Computed values

formula; symmetry; system; theory; remark; highest zone-center phonon frequency [cm-1]; observed
wurtzite CdS; P63mc; +3% uniaxial strain along [11-20], other dimensions held; PBEsol; without LO-TO splitting; 286; CdS (F-43m): highest zone-centre phonon 246 cm⁻¹ (film, 4.1 nm, 100 K, in situ resonant Raman)